DFT results

Formula & Symmetry & Case & Method & Remark & Result & experimental value \\
\hline
purple plague & No. 164 & - & PET-OMat-S (machine-learned potential) & - & V/N 17.1 A^3/atom & AuAl2 (Fm-3m): volume 18.00 Å³/atom (diffraction) \\
C$_{2}$SiTa & No. 156 & ordering with P3m1 symmetry, 12% of pairs unlike & DFT (PBE) & doubtful: the average over energy may be far from the value at the Fermi level itself, and can even change the other way & density of states N(E) averaged over approximately E$_{F}$ ± 0.4 eV 0.226 states/eV per atom & - \\